DFT results

1. cubic Ga₂PdLi [Fm3̄m]: r²SCAN frequency of the lowest Γ-point optical mode (negative values denote imaginary frequencies) 143.2 cm⁻¹
2. InGaSe2 [R3m]: r2SCAN+D3(BJ) Hill shear modulus 19.86 GPa, Hill-averaged Young's modulus 49.39 GPa, elastic stiffness c11 83.48 GPa, elastic stiffness c12 24.99 GPa, elastic stiffness c13 11.97 GPa
3. Ba2ZrTiO6 [P4/mmm], +2% uniaxial strain along [001]: r²SCAN average lateral strain -0.445 %
4. trigonal Co₂CCl₂ [P3̄m1]: HSEsol net magnetization 0.55 μB per atom
5. cubic PdSb [F4̄3m]: PET-OMat-S (machine-learned potential) volume per atom 27.1 Å^3/atom [experiment: PdSb (P63/mmc): volume 20.10 Å³/atom (diffraction)]
6. monoclinic Bi₃LaO₈ [Cm], +1.5% biaxial strain in the (100) plane: vdW-DF2 conduction-band effective mass 1.97 mₑ
7. monoclinic SnGe₃Se₂Te₂ [Pm], -3% biaxial strain in the (001) plane, other dimensions held: rev-vdW-DF2 calculated VBM–CBM gap 0.00 eV
8. 3R-MoSe₂, -3% biaxial strain in the (0001) plane: GFN1-xTB (tight binding) (remark: doubtful: it relaxed to a cell whose proportions differ from the given one's by over 8%; without LO-TO splitting) top zone-centre optical mode 299 cm⁻¹ [experiment: MoSe2 (bilayer, P63/mmc): highest zone-centre phonon 354 cm⁻¹ (few layers, 2 layers, 4 K, near-resonant Raman)]
9. rhombohedral Al₄InN₅ [R3m], on the lattice of InGa4N5: GGA-PBE average distance from each atom to its closest neighbor 1.962 angstrom, mean distance between the aluminum site and the 4 closest atoms 1.982 angstrom
10. orthorhombic GeSi₅ [Pmma], -2.4% uniaxial strain along [010]: HSE06@PBE calculated direct band gap 0.999 eV
11. orthorhombic SnMn₂V [Ama2]: GGA-PBE (remark: doubtful) net magnetization 0.73 μB per atom
12. ZnSn3O4 [P4mm], at 1.5 GPa: HSE06@PBE calculated direct band gap 2.233 eV
13. rhombohedral SnCu₃CoP₁₀ [R3m]: GGA-PBE net magnetization 0.07 μB per atom
14. spinel NbZnLiO₄, +0.5% biaxial strain in the (100) plane: SevenNet-0 (machine-learned potential) volume per atom 11.6 Å^3/atom [experiment: unstrained NbZnLiO4 (P4322): volume 11.09 Å³/atom (diffraction)]
15. tetragonal SnSiO₄ [I4₁md]: r²SCAN ΔHf -2.27 eV per atom
16. In2PAs [P-4m2]: HSE calculated direct band gap 0.468 eV